With HSE06, we obtain for rhombohedral KYSTe (R3m, rhombohedral) a theoretical energy gap of 2.06 eV. Calculations on CrNbS4 (P-6m2) with r²SCAN (remark: doubtful) yield a theoretical energy gap of 0.00 eV. With PBE0@PBE, we obtain for triclinic Zn₄SiGe₃N₈ (P1, triclinic) (+2.4% [010] uniaxial strain) a theoretical energy gap of 4.06 eV. As measured, unstrained CuAl0.5Ga0.5O2 (alloy, R-3m) has a band gap of 2.84 eV (optical absorption). With GW (G₀W₀@PBE), we obtain for trigonal Cu₂GaAlO₄ (P-3m1, trigonal) (ε_biax = +1.2% in the (0001) plane) a theoretical energy gap of 2.52 eV.